{"formula": "ordered Ga0.5Al0.5P", "sg": "R3m, no. 160", "xc": "PET-MAD-S 1.6 (machine-learned potential)", "volume per atom [Å3/atom]": 20.4}
{"formula": "AlGa2N2P", "sg": "I-4m2, no. 119", "xc": "DFT (PBEsol)", "volume per atom [Å3/atom]": 13.5}
{"formula": "B6P", "sg": "R-3m, no. 166", "xc": "PET-OMat-S+D3(BJ) (machine-learned potential)", "volume per atom [Å3/atom]": 8.6}
{"formula": "RuAgCu2", "sg": "P3m1, no. 156", "xc": "DFT (PBE)", "volume per atom [Å3/atom]": 14.0}
{"formula": "ordered AlAs0.5Sb0.5", "sg": "P-4m2, no. 115", "case": "biaxially strained by +1% in the (001) plane", "xc": "PET-OMat-S (machine-learned potential)", "volume per atom [Å3/atom]": 27.0}
{"formula": "geikielite (MgTiO3)", "sg": "R-3, no. 148", "case": "under an applied pressure of 7.5 GPa", "expt.": "MgTiO3 (R-3) at ambient pressure: volume 10.26 Å³/atom (diffraction)", "xc": "DFT (PBE)", "volume per atom [Å3/atom]": 10.1}
{"formula": "NiRuAl2", "sg": "Fm-3m, no. 225", "xc": "WC", "volume per atom [Å3/atom]": 12.6}
{"formula": "TaTiC2", "sg": "R-3m, no. 166", "xc": "DFT (LDA)", "volume per atom [Å3/atom]": 10.2}
{"formula": "zinc-blende CdTe", "sg": "F-43m, no. 216", "case": "under an applied pressure of 6 GPa", "expt.": "CdTe (F-43m) at ambient pressure: volume 34.01 Å³/atom (diffraction)", "xc": "Stillinger-Weber (force field)", "volume per atom [Å3/atom]": 29.1}
{"formula": "Cu3InGa2O6", "sg": "C2/m, no. 12", "xc": "WC", "volume per atom [Å3/atom]": 11.9}
{"formula": "4H-Ag", "sg": "P63/mmc", "expt.": "volume 18.04 Å³/atom (diffraction)", "xc": "DFT (PBEsol)", "volume per atom [Å3/atom]": 16.7}
{"formula": "ordered Hf0.5Zr0.5B", "sg": "P4/mmm, no. 123", "xc": "optB88-vdW", "volume per atom [Å3/atom]": 14.5}